According to DFT-PBE, KYbSiS4 (space group P2_1, no. 4) (remark: in its own antiferromagnetic order) has a net magnetic moment μ of 0.00 μB per atom. At the SCAN level, GaMo4S8 (space group F-43m, no. 216) shows a net magnetic moment μ of 0.08 μB per atom. At the r²SCAN0 level, Li3NiCoMnO6 (space group C2, no. 5) (remark: in its own antiferromagnetic order) shows a net magnetic moment μ of 0.00 μB per atom. At the vdW-DF2 level, MoPt2-type VPt2 shows a net magnetic moment μ of 0.00 μB per atom. According to revPBE+D3, scacchite (MnCl2) (space group R-3m) (remark: D3 may have made this false; in its own antiferromagnetic order) has a net magnetic moment μ of 0.00 μB per atom. At the OFR2 level, beta-FeSe (space group P4/nmm, no. 129) (remark: in its own antiferromagnetic order) shows a net magnetic moment μ of 0.00 μB per atom. At the BLYP level, Fe2MnSi (space group Fm-3m) (remark: in its own antiferromagnetic order) shows a net magnetic moment μ of 0.00 μB per atom. In experiments on it, the saturation moment per atom is 0.55 μB (polycrystal, 3 K, vibrating sample magnetometry). According to optB86b-vdW, Heusler Ru2MnSi (remark: in its own antiferromagnetic order) has a net magnetic moment μ of 0.00 μB per atom. At the SCAN level, B2 HoRh (remark: 4f moments left out) shows a net magnetic moment μ of 0.00 μB per atom. At the optB88-vdW level, Ba2CuTeO6 (space group C2/m, no. 12) (remark: in its own antiferromagnetic order) shows a net magnetic moment μ of 0.00 μB per atom. At the rev-vdW-DF2 level, Ca4GdO(BO3)3 (space group Cm, no. 8) shows a net magnetic moment μ of 0.39 μB per atom. According to AM05, hexagonal close-packed Tb (remark: 4f moments left out) has a net magnetic moment μ of 0.00 μB per atom. Experimentally, Tb (P63/mmc) has a saturation moment per atom of 9.34 μB (low-temperature saturation magnetization). At the PBE0 level, GdScS3 (space group Pnma, no. 62) (remark: in its own antiferromagnetic order) shows a net magnetic moment μ of 0.00 μB per atom. At the optB88-vdW level, Cr3Si (space group Pm-3n) shows a net magnetic moment μ of 0.00 μB per atom. At the RPBE level, tetragonal Heusler Rh2FeSn shows a net magnetic moment μ of 1.00 μB per atom. As measured, Rh2FeSn (I4/mmm) has a saturation moment per atom of 0.925 μB. According to revPBE, perovskite RbCoF3 (remark: in its own antiferromagnetic order) has a net magnetic moment μ of 0.00 μB per atom. According to DFT (LDA), PbFeO(BO3) (space group Pnma, no. 62) (remark: in its own antiferromagnetic order) has a net magnetic moment μ of 0.00 μB per atom. According to RPBE, melonite (NiTe2) has a net magnetic moment μ of 0.00 μB per atom. At the PBE+D3 level, Pb2(VO)3(SeO3)5 (space group Pnma, no. 62) (remark: D3 may have made this false; in its own antiferromagnetic order) shows a net magnetic moment μ of 0.00 μB per atom. At the r²SCANh level, MnP-type IrSi (space group Pnma, no. 62) shows a net magnetic moment μ of 0.00 μB per atom. At the r²SCAN+rVV10 level, Mn3Si (space group Fm-3m) shows a net magnetic moment μ of 0.25 μB per atom. At the BEEF-vdW level, C15 CePt2 shows a net magnetic moment μ of 0.34 μB per atom. At the DFT-PBE level, CdI2-type TiTe2 shows a net magnetic moment μ of 0.00 μB per atom. According to DFT (r2SCAN), hcp Er (remark: 4f moments left out) has a net magnetic moment μ of 0.60 μB per atom. In the lab, it shows a saturation moment per atom of 9.1 μB. According to BLYP, hexagonal Ce2O3 has a net magnetic moment μ of 0.40 μB per atom. According to vdW-DF-cx, LuCo3B2 (space group P6/mmm) has a net magnetic moment μ of 0.00 μB per atom. At the r²SCAN0 level, MnB4 (space group P2_1/c, no. 14) (remark: in its own antiferromagnetic order) shows a net magnetic moment μ of 0.00 μB per atom. At the BEEF-vdW level, CoPt3 (space group Pm-3m) shows a net magnetic moment μ of 0.79 μB per atom. Experimentally, it has a saturation moment per atom of 0.61 μB. According to BLYP, CuFeSe2 (space group P-42m, no. 111) (remark: in its own antiferromagnetic order) has a net magnetic moment μ of 0.00 μB per atom. At the revPBE+D3 level, C15 ZrCr2 (space group Fd-3m, no. 227) shows a net magnetic moment μ of 0.00 μB per atom. At the vdW-DF-cx level, Pd2Si (space group P-62m, no. 189) shows a net magnetic moment μ of 0.00 μB per atom. At the RPBE level, MgFe2O4 (space group Imma, no. 74) shows a net magnetic moment μ of 0.00 μB per atom. When MgFe2O4 (spinel, Fd-3m) is measured, the saturation moment per atom is 0.157 μB (0 K).